{"compound": "MgCd2O3", "space_group": "P-3m1", "method": "HSE06", "calculated E_g^dir [eV]": 2.11, "calculated electronic band gap E_g with SOC included [eV]": 2.09, "volumetric mass density [g cm⁻³]": 6.97, "E_hull (compound itself excluded from the hull) [meV atom⁻¹]": 53}
{"compound": "Ca2Au6Si (111)", "space_group": "Fm-3m", "method": "r²SCAN", "specific surface energy [J m⁻²]": 0.7}
{"compound": "ordered CuGa0.5Al0.5SeS", "space_group": "C2", "method": "r²SCAN", "volume per atom [Å^3/atom]": 20}
{"compound": "La2O(CN2)2", "space_group": "C2/c", "method": "HSE06", "calculated band gap [eV]": 4.6}
{"compound": "spinel MgIn2O4", "space_group": "Fd-3m", "method": "a fit to the RPA's screening (on r2SCAN's bands)", "inverse screening length [Å⁻¹]": 1.38}
{"compound": "CaCdSe2", "space_group": "Pmn2_1", "method": "r2SCAN+rVV10", "magnetic moment [μB per atom]": 0.0}
{"compound": "chalcopyrite CuGaTe2", "space_group": "I-42d", "method": "r²SCAN", "volume per atom [Å^3/atom]": 27}
{"compound": "NaCd3O4", "space_group": "Cmmm", "method": "r²SCAN", "maximum local magnetic moment [Bohr magnetons]": 0.31, "saturation magnetic polarisation J_s [T]": 0.11, "absolute value of the spin polarization at E_F [%]": 94, "energy gain of the FM state over the most stable alternative spin configuration [meV per magnetic atom]": 6}
{"compound": "dimagnesium silicide", "space_group": "Fm-3m", "experiment": "electronic permittivity = 13.3 (300 K, quoted from Madelung's handbook)", "method": "r2SCANh", "high-frequency dielectric constant ε_∞": 12.11, "lowest Γ-point optical vibrational wavenumber [cm-1]": 266, "top of the phonon spectrum at Γ with the LO–TO correction applied [cm-1]": 358}
{"compound": "ordered Mg0.5Hg0.5Te", "space_group": "R3m", "method": "r²SCAN", "volumetric mass density [g cm⁻³]": 5.77, "E_hull (compound itself excluded from the hull) [meV atom⁻¹]": 11, "cohesive energy [eV per atom]": 2.30}
{"compound": "forsterite (dimagnesium silicate)", "system": "(010) face", "method": "r²SCAN", "specific surface energy [J m⁻²]": 1.2}
{"compound": "CuBe2GaTe4", "space_group": "I-42m", "method": "an optimally tuned hybrid (PBE-based, with a spin-orbit correction)", "calculated E_g^dir − E_g (optimally tuned hybrid) [eV]": 0.70}
{"compound": "anti-K2NiF4-type Ca4As2O", "method": "r²SCAN", "rigidity modulus [GPa]": 46, "Young's modulus E [GPa]": 111}
{"compound": "Ca2SnO4", "space_group": "Pbam", "method": "PBE0", "remark": "without LO-TO splitting", "highest-frequency Γ mode without LO–TO splitting [cm-1]": 635}
{"compound": "K4ThO4", "space_group": "C2/m", "method": "r²SCAN", "volume per atom [Å^3/atom]": 21}
{"compound": "Y2Mn5Co12 (01-11)", "space_group": "R-3m", "method": "r²SCAN", "specific surface energy [J m⁻²]": 1.9}
{"compound": "Ba3Sc2F12", "space_group": "P4/mbm", "system": "gap: HSE06, wavelength: 589, thickness: 500", "method": "an independent-particle absorption spectrum (r2SCAN, shifted to HSE06's gap)", "calculated offset of the absorption edge above E_g [eV]": 0.15, "real refractive index (589 nm)": 1.56, "birefringence at a wavelength of 589 nm": 0.008}
{"compound": "SiSe", "space_group": "Pnma", "method": "r2SCAN+D4", "interlayer sliding barrier [meV/Å²]": 8.71, "interlayer sliding barrier (at the harder gap if there are two) [meV/Å²]": 8.71}
{"compound": "TlGdMo2O8", "space_group": "Pbcn", "method": "HSE06, on the structure from r2SCAN+U", "high-frequency dielectric constant ε_∞": 3.66}
{"compound": "VZnAl2", "space_group": "P4/mmm", "method": "r²SCAN", "volumetric mass density [g cm⁻³]": 4.90, "E_hull (compound itself excluded from the hull) [meV atom⁻¹]": 45, "cohesive energy [eV per atom]": 3.55, "DOS(E_F) [per eV per atom]": 0.34}
{"compound": "Ti3WMo2B4", "space_group": "Amm2", "method": "r²SCAN", "ρ(300 K) for 8 nm × 8 nm wire from r2SCAN [μΩ cm]": 22.4}
{"compound": "NiZn4", "space_group": "P2_13", "method": "r²SCAN", "volumetric mass density [g cm⁻³]": 8.18, "E_hull (compound itself excluded from the hull) [meV atom⁻¹]": 22, "cohesive energy [eV per atom]": 2.26, "DOS(E_F) [per eV per atom]": 0.21}
{"compound": "BiGaO4", "space_group": "Cmmm", "method": "HSE06", "magnetic moment [μB per atom]": 0.0}
{"compound": "YCo4B (11-20)", "space_group": "P6/mmm", "method": "r²SCAN", "specific surface energy [J m⁻²]": 2.2}
{"compound": "TaWB", "space_group": "Cmcm", "method": "r²SCAN", "ΔE_f [eV per atom]": -0.6}
{"compound": "Rb2SbF5", "space_group": "Cmcm", "method": "HSE06", "calculated band gap [eV]": 6.0}
{"compound": "beta-USi2", "space_group": "P6/mmm", "system": "(11-22) surface", "experiment": "USi2 (phase not stated): work function = 3 eV (thermionic emission)", "method": "r²SCAN", "work function [eV]": 3.9}
{"compound": "hexagonal Pd2Ge", "space_group": "P-62m", "system": "wavelength: 555, thickness: 200", "method": "PBEsol, for the best-conducting or the mean polarisation", "remark": "above a zero of ε1 at 1.08 eV that is too damped to count", "ħω_p of the lowest plasmon (most conductive polarisation or polarisation average) [eV]": 15.25}
{"compound": "cadmium hafnate", "space_group": "R-3", "method": "DD-RSH-CAM with spin-orbit coupling", "offset of the lowest direct gap above the band gap calculated with DD-RSH-CAM [eV]": 0.14}
{"compound": "Mg2ZnP2", "space_group": "P3m1", "method": "r2SCAN+rVV10", "a-axis lattice thermal conductivity at 300 K (r2SCAN, phonon BTE) [W/(m·K)]": 2.53, "r2SCAN lattice thermal conductivity κ_L in the b direction at 300 K from the phonon Boltzmann equation [W/(m·K)]": 2.53, "lattice thermal conductivity along the c axis at 300 K (BTE, r2SCAN) [W/(m·K)]": 1.53, "phonon mean free path at 50% cumulative lattice thermal conductivity at 300 K (BTE, r2SCAN) [nm]": 14.0, "Tr(κ_L)/3 of the isotopically pure material at 300 K (BTE, r2SCAN functional) [W/(m·K)]": 2.22, "τ_4ph⁻¹/τ_tot⁻¹ for heat-carrying modes (r2SCAN-BTE, T = 300 K) [%]": 10.7}
{"compound": "La3BiO7", "space_group": "Cmcm", "method": "HSE06 with spin-orbit coupling where it matters, at 300 K", "density of states effective mass of holes calculated with the HSE06 hybrid functional [m_e]": 3.02, "density of states effective mass for electrons m_de with the HSE06 hybrid functional [m_e]": 0.74}
{"compound": "Ti4Co7Si6", "space_group": "Im-3m", "method": "phonons alone in r2SCAN, at 300 K", "r2SCAN electron mean free path at 300 K [nm]": 2.1}